{"formula": "Al2NP (11-20)", "sg": "R-3m", "case": "slab thickness = 4.7 Å", "xc": "GGA-PBEsol", "calculated band gap [eV]": 0.00}
{"formula": "Bi2Te3", "sg": "R-3m", "case": "sheet, 1 layer", "xc": "PBE+D3(BJ)", "calculated band gap [eV]": 1.05, "experiment": "Bi2Te3 (R-3m): band gap 0.1 eV (film, 2 layers, Scanning tunnelling spectroscopy)"}
{"formula": "WS2", "sg": "P6_3/mmc", "case": "two-dimensional (2D) nanosheet, 5L", "xc": "HSE06@PBE", "calculated band gap [eV]": 1.46, "experiment": "WS2 (monolayer, P63/mmc): optical gap 2.0 eV (monolayer, film, photoluminescence)"}
{"formula": "InAl2GaAs3Sb (010)", "sg": "Cm", "case": "slab thickness = 4.2 Å", "xc": "PBE0@PBE", "calculated band gap [eV]": 3.00}
{"formula": "monoclinic AlGaO3 (100)", "case": "slab thickness = 17.7 Å", "xc": "GLLB-SC", "calculated band gap [eV]": 6.11, "experiment": "AlGaO3 (alloy, R-3c): band gap 6.45 eV (film, XPS energy-loss onset)"}
{"formula": "TaW2Mo (010)", "sg": "Cmm2", "case": "slab thickness = 11.3 Å", "xc": "GGA-PBE", "calculated band gap [eV]": 0.00}
{"formula": "ZnSnN2", "sg": "R3m", "case": "(11-20) surface, 10.2 Å film", "xc": "GGA-PBE", "remark": "doubtful: the gap is so narrow that the bands may be crossed or inverted", "calculated band gap [eV]": 0.12}
{"formula": "InAlO3", "sg": "R32", "xc": "PBE0", "calculated band gap [eV]": 4.69}